DFT results

- Sc₂Ge [P4/nmm], in the Ti₂Ge lattice: HSE electronic DOS in a window of about ±0.2 eV centered on the Fermi energy 0.310 states/eV per atom
- CaScAu₂Ga₂ [P3̄m1]: r²SCAN+SOC electronic DOS in a window of about ±0.2 eV centered on the Fermi energy 0.378 states/eV per atom
- In3Al2NSb4 [R3m]: GGA-PBEsol electronic DOS in a window of about ±0.2 eV centered on the Fermi energy 0.163 states/eV per atom
- TaRhIr2 [P4/mmm], on the lattice of TaRhNi2: TM electronic DOS in a window of about ±0.2 eV centered on the Fermi energy 0.324 states/eV per atom, ⟨vF⟩ 7.038 10⁵ m/s
- NbRu₃ [P6₃/mmc]: GGA-PBEsol electronic DOS in a window of about ±0.2 eV centered on the Fermi energy 1.345 states/eV per atom
- CaRh₂P₂ [I4/mmm]: LDA electronic DOS in a window of about ±0.2 eV centered on the Fermi energy 0.551 states/eV per atom
- SrAu₂CuGe [Imm2], in the SrAu₂AgGe lattice: BEEF-vdW electronic DOS in a window of about ±0.2 eV centered on the Fermi energy 0.428 states/eV per atom
- Ga₃AlAsSb₃ [P3m1], uniaxial strain ε = -2% along [112̄0]: r²SCAN electronic DOS in a window of about ±0.2 eV centered on the Fermi energy 0.023 states/eV per atom, strain-induced change in total energy 3.223 meV atom⁻¹, uniaxial normal stress (compression negative) -1.922 GPa
- Cd₄Bi₂O [I4/mmm]: TASK electronic DOS in a window of about ±0.2 eV centered on the Fermi energy 0.197 states/eV per atom
- D022 VPt₃ [I4/mmm], +3% (100) biaxial strain, out-of-plane dimension fixed: LDA electronic DOS in a window of about ±0.2 eV centered on the Fermi energy 1.023 states/eV per atom, ⟨vF⟩ 2.892 10⁵ m/s, spin polarisation in the vicinity of the Fermi level 24.20 %, largest local magnetic moment (spin contribution) 0.523 μB; vs measured: unstrained VPt3 (phase not stated): ordered moment 1 μB (for V, 1.7 K, atomically ordered)
- Cs₂CuPbF₆ [Fm3̄m], in the Cs₂AgPbF₆ lattice: GGA-PBEsol electronic DOS in a window of about ±0.2 eV centered on the Fermi energy 0.383 states/eV per atom, spin polarisation in the vicinity of the Fermi level -97.64 %, largest local magnetic moment (spin contribution) 0.697 μB
- L21 TiCo₂Al, +1.2% (001) biaxial strain: TASK (remark: doubtful) electronic DOS in a window of about ±0.2 eV centered on the Fermi energy 0.282 states/eV per atom, ⟨vF⟩ 4.866 10⁵ m/s, spin polarisation in the vicinity of the Fermi level 80.15 %, largest local magnetic moment (spin contribution) 0.958 μB; vs measured: unstrained TiCo2Al (Fm-3m): ordered moment 0.35 μB (for Co)